First-principles data

* HfZr3Se4Te4, sheet: DFT-PBE work function φ 4.86 eV
* TaN, (10-10)-cut slab, approximately 8 Å thick: DFT-PBE work function φ 4.32 eV
* L12 TiPt3, (111) slab, 6.8 Å thick layer: DFT-PBEsol work function φ 5.28 eV; vs experiment: work function = 5.02 eV (single crystal, (111) face, ultraviolet photoelectron spectroscopy)
* Ag (Fm-3m), (111) surface, 9.6 Å film: DFT-PBEsol work function φ 4.62 eV; vs experiment: work function = 4.6 eV (fcc, (111) face, 300 K, UPS secondary electron cutoff)